compound & symmetry & case & method & remark & theoretical E$_{g}$ [eV] & measured \\
\hline
lithium niobate-type ZnGeO$_{3}$ & - & - & PBE & - & 1.39 & - \\
3R-MoS$_{2}$ & - & - & HSE06@PBE & - & 1.28 & - \\
B2 NiAl & - & (1 1 0)-oriented surface, 14.2 Å film & LDA & - & 0.00 & bulk NiAl (CsCl structure, Pm-3m): band gap = 0 eV (metallic, no gap) \\
In$_{4}$Te$_{2}$SeS & Pm, monoclinic & freestanding sheet, 1 layer & PBE0+D4 & - & 2.89 & - \\
ScSbSTe$_{2}$ & R3m, rhombohedral & freestanding sheet, 2 layers & optB88-vdW & doubtful: so small a gap may close between the k-points & 0.07 & - \\
zinc-blende GaAs & F$\bar{4}$3m, cubic & - & HSE06@PBE & - & 0.86 & band gap = 1.42 eV (298 K, direct) \\
Sn$_{3}$Ge$_{3}$H$_{2}$ & - & freestanding sheet, with F for the outermost H & PBE & - & 0.00 & - \\
ZrMo$_{2}$O$_{8}$ & P$\bar{3}$m1, trigonal & freestanding sheet, 3 layers & PBE0@PBE & - & 5.65 & - \\
In$_{4}$AlGaSe$_{3}$S$_{3}$ & Cm, monoclinic & - & LDA & - & 1.21 & - \\
AlNO$_{4}$ & I$\bar{4}$, tetragonal & - & PBE0@PBE & - & 8.56 & - \\
Sc$_{2}$O$_{3}$ & R$\bar{3}$c, rhombohedral & (0001)-oriented surface, 7.2 Å film & HSE06 & - & 6.64 & bulk Sc2O3 (cubic, Ia-3): band gap = 6.0 eV \\
Hf$_{3}$ZrSe$_{8}$ & C2/m, monoclinic & freestanding sheet, 2 layers & HSE06@PBE & - & 1.30 & - \\
Na5LiC6 & Imm2 & (010) surface, 12.1 Å film & r2SCAN & - & 3.75 & - \\
Sn$_{4}$Sb$_{2}$BrCl & P2/m, monoclinic & - & LDA & - & 0.00 & - \\
Ba2ZrTiO6 & Fm-3m & - & PBEsol & - & 2.37 & Ba2ZrTiO6 (alloy, Pm-3m): band gap = 3.3 eV (diffuse reflectance) \\
AlGa$_{3}$P$_{4}$ & P$\bar{4}$3m, cubic & - & PBE0@PBE & - & 2.89 & - \\
α-SnSe & Pnma, orthorhombic & freestanding sheet, 2 layers & rev-vdW-DF2 & - & 0.79 & SnSe (alpha phase, Pnma): band gap = 1.4 eV (few layers, film, 6 layers, 4.2 K, scanning tunneling spectroscopy) \\
Mg$_{2}$PtAg & P4/mmm, tetragonal & - & PBE & - & 0.00 & - \\
CoNiGeSi & Pmc2$_{1}$, orthorhombic & (0 1 0)-oriented surface, 11.7 Å film & PBEsol & - & 0.00 & - \\
MgS & P63mc & (10-10) surface, 6.9 Å film & PBEsol & - & 3.02 & - \\
SrMg$_{2}$N$_{2}$ & P$\bar{3}$m1, trigonal & (11$\bar{2}$0)-oriented surface, 7.3 Å film & PBE0@PBE & - & 2.30 & - \\
MgCdZn$_{2}$S$_{4}$ & P3m1, trigonal & (11$\bar{2}$0)-oriented surface, 7.8 Å film & PBE+D3(BJ) & - & 2.51 & - \\
TaVC$_{2}$ & P4/mmm, tetragonal & - & LDA & - & 0.00 & - \\
Al$_{3}$PAs$_{2}$ & Cm, monoclinic & - & HSE03 & - & 2.00 & - \\
CdZnSeTe & P3m1, trigonal & (11$\bar{2}$0)-oriented surface, 6.5 Å film & PBE & - & 1.76 & - \\
SrZn$_{2}$N$_{2}$ & P$\bar{3}$m1, trigonal & (11$\bar{2}$0)-oriented surface, 7.1 Å film & HSE06@PBE & - & 1.40 & bulk SrZn2N2 (P-3m1): band gap = 1.6 eV (powder) \\
monoclinic Li$_{2}$ZrO$_{3}$ & C2/c, monoclinic & - & HSE06@PBE & - & 5.86 & smallest direct gap = 5.5 eV (powder, UV-vis diffuse reflectance) \\
AgNO2 & Imm2 & sheet, 2 layers & HSE06@PBE & - & 2.54 & - \\
Th$_{4}$O$_{4}$SeS$_{3}$ & I4mm, tetragonal & - & LDA & - & 0.91 & - \\
CaAl2Si2 & P-3m1 & (11-20) surface, 8.3 Å film & LDA & - & 0.33 & bulk CaAl2Si2 (CaAl2Si2 type, P-3m1): band gap = 0 eV (a metal, no gap) \\
Bi$_{2}$S$_{3}$ & R$\bar{3}$m, rhombohedral & freestanding sheet, 1 layer & r²SCAN+D4 & - & 1.46 & bulk Bi2S3 (orthorhombic, Pnma): band gap = 1.3 eV \\
KSnAs & P6$_{3}$mc, hexagonal & - & HSE06 & - & 0.87 & optical gap = 0.65 eV (from a Tauc plot for an indirect gap, at an unstated temperature, by diffuse reflectance) \\